Simulation summary

When BaS2Sn (Pmn2_1) is calculated with r²SCAN+rVV10, the atomic volume is 28.5 Å³/atom. Experimentally, BaS2Sn (P21/c) has a volume of 28.57 Å³/atom (diffraction).

We ran r2SCAN on Cl3Li6P (P-6m2) and found that its atomic volume is 18.2 Å³/atom.

When NaOSi (P-3m1) is calculated with r2SCAN, the atomic volume is 15.4 Å³/atom.

We ran r2SCAN on K3O2Tl (Imm2) and found that its atomic volume is 24.8 Å³/atom.